Relaxed structures from a DFT study of α-Ga2O3 (R-3c) with Ti on 1.56% of the Ga sites (6.5×10²⁰ cm⁻³); periodic array of neutral dopants, at the undoped r2SCAN lattice

They can include metastable forms, forms that only their symmetry keeps from distorting, and reference structures, such as a clean host or a free molecule. Many lattices were held, and may come from another functional.

A doped cell (63 Ga, 96 O and 1 Ti atoms, net moment 0.9 μB), relaxed in r2SCAN on the undoped crystal's lattice:
160
Lattice="9.971 5.7568 4.4812 -9.971 5.7568 4.4812 0 -11.5135 4.4812" pbc="T T T"
O 0.755 -1.569 1.121
O -1.734 0.13 1.118
O 0.98 1.44 1.121
Ga 0 0 1.945
Ga 0 -2.877 2.535
Ga -2.491 1.443 2.532
Ga 2.491 1.439 2.541
O -0.754 -7.327 3.361
O 1.734 -5.622 3.363
O -0.978 -4.319 3.36
O -3.247 -3.006 3.359
O 1.736 -3.006 3.361
O -0.755 -1.309 3.361
O 4.229 -1.31 3.362
O -3.472 0.007 3.35
O 1.511 0 3.361
O -5.742 1.312 3.36
O -0.755 1.311 3.359
O 4.229 1.31 3.361
O -3.249 3.01 3.361
O 1.736 3.009 3.361
O 6.722 3.008 3.361
O -5.97 4.313 3.363
O 4.005 4.318 3.361
Ga 0.001 -5.759 4.187
Ga -2.492 -1.43 4.181
Ga 2.493 -1.439 4.186
Ga -4.984 2.88 4.187
Ga -0.001 2.879 4.184
Ga 4.986 2.878 4.186
Ga 0 -8.635 4.776
Ga -2.477 -4.321 4.766
Ga 2.492 -4.315 4.779
Ga -4.99 0.016 4.766
Ga 0.004 0.001 4.776
Ga 4.986 -0.001 4.778
Ga -7.48 4.315 4.779
Ga -2.493 4.318 4.776
Ga 2.492 4.318 4.778
Ga 7.479 4.318 4.778
O -1.735 -8.764 5.6
O 3.247 -8.765 5.607
O 0.759 -7.068 5.601
O -1.506 -5.76 5.6
O 3.472 -5.751 5.609
O -4.211 -4.478 5.576
O 0.756 -4.447 5.602
O 5.742 -4.447 5.602
O -1.738 -2.748 5.605
O 3.25 -2.747 5.602
O -3.987 -1.408 5.576
O 0.982 -1.44 5.602
O 5.966 -1.442 5.599
O -6.722 -0.131 5.605
O -1.726 -0.124 5.605
O 3.248 -0.129 5.602
O -9.215 1.57 5.602
O -4.229 1.576 5.6
O 0.757 1.57 5.598
O 5.741 1.569 5.6
O -6.497 2.878 5.602
O -1.513 2.879 5.6
O 3.474 2.879 5.6
O 8.459 2.878 5.602
O -4.229 4.191 5.601
O 0.754 4.19 5.599
O 5.742 4.187 5.6
O -6.726 5.882 5.609
O -1.737 5.886 5.602
O 3.249 5.887 5.602
O -4.004 7.195 5.607
O 0.981 7.195 5.602
Ga -2.491 -7.196 6.425
Ga 2.492 -7.193 6.429
Ti -4.986 -2.878 6.444
Ga 0.002 -2.879 6.426
Ga 4.986 -2.878 6.426
Ga -7.479 1.441 6.426
Ga -2.493 1.441 6.425
Ga 2.493 1.441 6.423
Ga 7.477 1.438 6.423
Ga -4.988 5.755 6.429
Ga 0 5.756 6.426
Ga 4.987 5.756 6.423
Ga -4.986 -5.774 7.019
Ga 0.001 -5.757 7.018
Ga 4.986 -5.755 7.022
Ga -7.493 -1.43 7.019
Ga -2.477 -1.431 7.019
Ga 2.494 -1.44 7.017
Ga 7.481 -1.442 7.013
Ga -4.986 2.88 7.018
Ga -0.004 2.878 7.013
Ga 4.986 2.878 7.016
Ga -2.492 7.195 7.022
Ga 2.492 7.195 7.017
O -0.981 -7.195 7.841
O -8.236 -5.889 7.843
O -3.249 -5.882 7.839
O 1.736 -5.886 7.843
O 6.723 -5.886 7.842
O -0.753 -4.188 7.843
O 4.229 -4.187 7.843
O -8.455 -2.881 7.839
O 1.514 -2.879 7.842
O 6.498 -2.879 7.84
O -0.75 -1.569 7.845
O 4.23 -1.57 7.842
O -3.253 0.127 7.839
O 1.735 0.128 7.841
O 6.727 0.125 7.831
O -5.968 1.441 7.843
O -0.983 1.438 7.842
O 4.006 1.437 7.84
O -3.249 2.748 7.841
O 1.73 2.747 7.831
O -0.757 4.447 7.84
O 4.227 4.448 7.84
O -3.474 5.756 7.842
O 1.511 5.757 7.842
O -0.755 7.066 7.843
O 1.736 8.763 7.842
O -0.98 10.074 7.843
O -5.742 -4.209 7.866
O -3.455 -2.868 7.866
O -5.759 -1.558 7.866
Ga -7.483 -4.324 8.675
Ga -2.485 -4.319 8.675
Ga 2.493 -4.318 8.667
Ga 7.479 -4.317 8.665
Ga -4.988 0.007 8.675
Ga -0.003 0 8.668
Ga 4.993 -0.006 8.662
Ga -2.493 4.317 8.665
Ga 2.484 4.313 8.662
Ga 0 8.635 8.667
Ga 2.482 1.427 9.247
Ga -4.986 -2.878 9.291
Ga 0.003 -2.879 9.26
Ga 4.985 -2.882 9.257
Ga -2.493 1.439 9.257
Ga -0.003 5.759 9.257
O 5.967 -4.319 10.079
O -1.731 -3.01 10.09
O 3.248 -3.009 10.083
O -4.229 -1.308 10.088
O 0.756 -1.309 10.083
O 5.741 -1.321 10.086
O -1.515 -0.001 10.082
O 3.475 0 10.086
O 0.75 1.306 10.082
O -1.737 3.007 10.081
O 3.213 3.008 10.057
O 0.97 4.324 10.086
O -1.738 5.627 10.079
Ga -2.49 -1.44 10.91
Ga 2.491 -1.441 10.907
Ga -0.001 2.877 10.906
Ga -0.001 -0.001 11.499
O -0.755 1.569 12.323
